GaAl3As4 [Amm2], [100] axis strained uniaxially by +3%; PBEsol (remark: doubtful); polarization-averaged long-wavelength refractive index 3.276; vs measured: Al0.75Ga0.25As (alloy, F-43m): refractive index = 3.027 (film, at 1550 nm, m-line grating coupling)
MgAl3 [Cmmm], +3% (001) biaxial strain; r2SCAN; density of states within about 0.2 eV of the Fermi energy 0.373 states/eV per atom; mean in-plane stress σ∥ (positive = tensile) 2.805 GPa
Fe5Pt3Ni4 [Pm]; EAM (force field); lowest zone-center optical phonon frequency (negative if imaginary) 43.82 cm-1
Zr6FeTe2 [P-62m], -1.5% (0001) biaxial strain; PET-OMat-S (machine-learned potential); strain energy 3.258 meV atom⁻¹; mean in-plane stress σ∥ (positive = tensile) -1.712 GPa
NaSb [P63/mmc], started as NiAs type; r²SCAN+D4 (remark: doubtful: it includes the strain energy of another functional's geometry); ΔEf 0.13 eV atom⁻¹; vs measured: NaSb (P21/c): formation enthalpy = -66.2 kJ/mol (at 298 K)
SiGe [P3m1], +2% uniaxial strain along [0001]; r2SCAN; volume per atom 21.8 Å³ per atom
Cu2FCl [P4/mmm], P = 8 GPa; PBEsol; a-axis length 3.340 angstrom; lattice parameter c 4.426 angstrom; mass density 6.107 g/cm3; mean nearest-neighbour distance 2.213 angstrom; shortest F nearest-neighbour distance 2.213 angstrom; d_max from F to its first coordination shell 2.361 angstrom
AuCu3-type ScIn3 [Pm-3m]; LDA; Poisson's ratio (Hill) 0.315; longitudinal acoustic velocity (polycrystalline average) 3.923 km/s; polycrystalline shear wave velocity 2.039 km/s; elastic-constant Debye temperature TD 245.1 K